Simulation summary

tetragonal GaIn2BAs4 (I-4); HSE06@PBE; theoretical band gap: 1.14 eV
cubic PbCuCoMn (F-43m); PBE; theoretical band gap: 0.00 eV
orthorhombic In9Ni4La11 (Cmmm), +3.38% shear strain between [001] and [010]; vdW-DF-C09; theoretical band gap: 0.00 eV
2H-MoTe2 (P6_3/mmc); HSE06@PBE; theoretical band gap: 1.09 eV [measured: band gap 0.83 eV (2H hexagonal)]
rhombohedral HfPbLa2O6 (R-3), -1.5% biaxial strain in the (0001) plane; PBE; theoretical band gap: 2.64 eV
NbMoSe4, sheet, +1.5% biaxial strain in its plane; revPBE; theoretical band gap: 0.00 eV
rutile TiO2 (P42/mnm), -0.75% uniaxial strain along [001]; HSE06; theoretical band gap: 3.41 eV [measured: unstrained TiO2 (rutile, P42/mnm): band gap 3.1 eV (nominal reported gap)]
orthorhombic Ag3As (Pmm2), +1% biaxial strain in the (001) plane; PBEsol; theoretical band gap: 0.00 eV
rutile FeF2; PBE; theoretical band gap: 0.39 eV
PbO, 2D sheet; HSE06; theoretical band gap: 3.59 eV
monoclinic In6Te7 (P2_1/m), at 6 GPa; PBEsol0; theoretical band gap: 0.00 eV
tetragonal GeSb2S4 (I-4m2), at 4 GPa; HSE06+D3(BJ); theoretical band gap: 0.00 eV
AgCuHgI4 (P222), +1% biaxial strain in the (001) plane; PBE; theoretical band gap: 0.58 eV
tetragonal B3P2As (I-4m2), -0.5% uniaxial strain along [100]; HSE06@PBE; theoretical band gap: 1.81 eV
BC8 C, -1.2% biaxial strain in the (110) plane; PBE0@PBE; theoretical band gap: 4.21 eV [measured: unstrained C (phase not stated): band gap 5.48 eV (0 K, indirect)]
TiIrSi2 (P21/m), +2.25% uniaxial strain along [001]; PBE+SOC; theoretical band gap: 0.00 eV
tetragonal ordered TlCl0.5Br0.5 (P4/mmm); r2SCAN; theoretical band gap: 2.44 eV
trigonal Ge2SbAlS5 (P3m1); HSEsol; theoretical band gap: 0.65 eV
trigonal ordered ZnS0.5Te0.5 (P3m1); HSE06@PBE; theoretical band gap: 1.01 eV [measured: ZnS0.5Te0.5 (alloy): band gap 2.36 eV]
rhombohedral ordered AlP0.5As0.5 (R3m); r2SCAN; theoretical band gap: 1.74 eV
SnGeSe2 (Cm); HSE06@PBE; theoretical band gap: 0.27 eV
ScGaBN3 (P-3m1); PBE; theoretical band gap: 0.71 eV
rhombohedral RuV2CoO6 (R3), +2% biaxial strain in the (0001) plane, other dimensions held; r2SCAN (remark: doubtful); theoretical band gap: 0.00 eV
rhombohedral ordered Sn0.2Ge0.1Si0.7 (R3m), +3% biaxial strain in the (0001) plane; WC; theoretical band gap: 0.00 eV
trigonal ZnCdSSe (P3m1); PBE0; theoretical band gap: 2.51 eV [measured: Cd0.5Zn0.5S0.5Se0.5 (wurtzite, P63mc): band gap 2.45 eV (film, 300 K, optical transmission)]
monoclinic BiScO3 (Cc), -3.6% biaxial strain in the (100) plane; HSE03; theoretical band gap: 3.29 eV
cinnabar-type HgTe, -2.25% uniaxial strain along [1-100]; HSE06; theoretical band gap: 0.81 eV [measured: unstrained HgTe (F-43m): band gap 0.0 eV (300 K)]
CoIr3Sn4 (R3); r2SCAN; theoretical band gap: 0.00 eV
orthorhombic BaI2 (Pnma), +4.5% biaxial strain in the (001) plane, other dimensions held; PBE0@PBE; theoretical band gap: 5.31 eV
rhombohedral BiNi2Y2Sb (R3m), -1.5% biaxial strain in the (0001) plane; PBE; theoretical band gap: 0.22 eV
cubic BiAuHg2 (F-43m), at 6 GPa; PW91; theoretical band gap: 0.00 eV
tetragonal NbBiBa2O6 (P4/mmm); revTPSS; theoretical band gap: 0.00 eV [measured: NbBiBa2O6 (double perovskite, R-3): band gap 2.8 eV (film, 300 K, UV-vis-NIR absorption)]